Computed values

Calculations on Mg3Nb2O8 in C2/m with SCAN (remark: doubtful) yield an average electron effective mass of 2.54 m0.

Calculations on Sc2In2S in R-3m with HSE yield a volume per atom of 22.5 Å³ per atom.

Calculations on Be3Mg3Se4Te2 in P3m1 with r²SCAN yield a hole effective mass (harmonic mean over directions) of 0.488 m0.

With HSE, we obtain for AlAuMo in I4mm (remark: doubtful: it includes the strain energy of another functional's geometry) a ΔHf of -0.05 eV per atom.

With r²SCAN, we obtain for AuMnPt6 in Fm-3m (remark: not the ground state) a volume per atom of 15.5 Å³ per atom.

With GGA-PBEsol, we obtain for CaTiPt2Sn in I-4m2 (on the lattice of CaTiPt2Al) (remark: without LO-TO splitting) a maximum zone-center phonon frequency (no LO-TO splitting) of 274 cm⁻¹.

Calculations on rutile germanium oxide in P4_2/mnm (-1% uniaxial strain along [110]) with r2SCAN-L yield an E_strain of 1.416 meV/atom and a uniaxial stress σ (positive in tension) of -4.402 GPa.

Experiment gives AlN (F-43m) a smallest direct gap of 5.93 eV (film, spectroscopic ellipsometry). With AM05, we obtain for rock salt aluminium nitride (-3% biaxial strain in the (110) plane) a calculated minimum direct band gap of 6.159 eV.

With rVV10, we obtain for AsF2S2Sb in Pmn2_1 (remark: without LO-TO splitting) a maximum zone-center phonon frequency (no LO-TO splitting) of 362 cm⁻¹.

Calculations on Ag3EuGa in I4mm with PET-OMat-S (machine-learned potential) (remark: doubtful: it relaxed to a cell whose proportions differ from the given one's by over 8%) yield a ΔHf of -0.26 eV per atom.

With r²SCAN, we obtain for NiSi4Zr in R-3m a c33 of 295.8 GPa, a c44 of 94.63 GPa, a Poisson's ratio from the Hill-averaged bulk and shear moduli of 0.263, a longitudinal sound velocity vl (polycrystalline) of 7.238 km/s, a transverse wave speed cT in a polycrystalline solid of 4.104 km/s and a ΘD (elastic) of 543.6 K.

Calculations on Ru4Zn2SnGe in P4/mmm with vdW-DF3-opt1 (remark: doubtful: it includes the strain energy of another functional's geometry) yield a ΔHf of -0.06 eV per atom.

Calculations on Ag3AlGa2Se6 in C2 with r²SCAN yield an average electron effective mass of 0.11 m0.

Calculations on MgPb2Se5Sn2 in R3m with PET-OMat-S (machine-learned potential) yield a ΔHf of -0.62 eV per atom.

Calculations on I2Br in C2 with vdW-DF-C09 (remark: without LO-TO splitting) yield a maximum zone-center phonon frequency (no LO-TO splitting) of 171 cm⁻¹.

Calculations on AuCdRhY in Pmmm with r2SCAN+SOC yield an electronic density of states near the Fermi level (within about 0.2 eV) of 0.567 states/eV per atom and an average band velocity magnitude at EF of 5.083 10⁵ m/s.

Calculations on germanium diphosphide in Pa-3 (at 8 GPa) with r²SCAN yield an electronic density of states near the Fermi level (within about 0.4 eV) of 0.183 states/eV per atom.

Calculations on In4AsPSb2 in Cm (+2.4% shear strain between [010] and [100]) with r²SCAN yield a lowest optical phonon frequency at Γ (imaginary shown as negative) of 36.33 cm⁻¹.

Calculations on TiSiO4 in Cmmm (on the lattice of SnSiO4) with MS2 yield a calculated band gap Eg of 1.39 eV.

In experiments on SiS2 (bulk chain structure of edge-sharing tetrahedra, Ibam), the highest zone-centre phonon is 630 cm⁻¹ (Raman). Calculations on silicon(IV) sulfide in P6_322 with N12 (remark: without LO-TO splitting) yield a maximum zone-center phonon frequency (no LO-TO splitting) of 641 cm⁻¹.

With RS-DDH, we obtain for Ba4Bi4CdMg in Cm a calculated band gap Eg of 0.59 eV.

With GGA-PBEsol, we obtain for Hf2NTi in P6_3/mmc a ΔHf of -0.91 eV per atom.

With PET-OMAD-S (machine-learned potential), we obtain for La2AgGa3 in P3m1 a c44 of 38.07 GPa, a Poisson's ratio from the Hill-averaged bulk and shear moduli of 0.298, a longitudinal sound velocity vl (polycrystalline) of 3.739 km/s, a transverse wave speed cT in a polycrystalline solid of 2.007 km/s and a ΘD (elastic) of 235.4 K.

Calculations on AlAs3GaIn2P in Pmm2 with r²SCAN yield a cell parameter a of 4.111 Å, a cell length b of 8.249 Å, a unit-cell parameter c of 5.858 Å, a D_calc of 4.866 g/cm3 and a mean nearest-neighbor separation of 2.477 Å.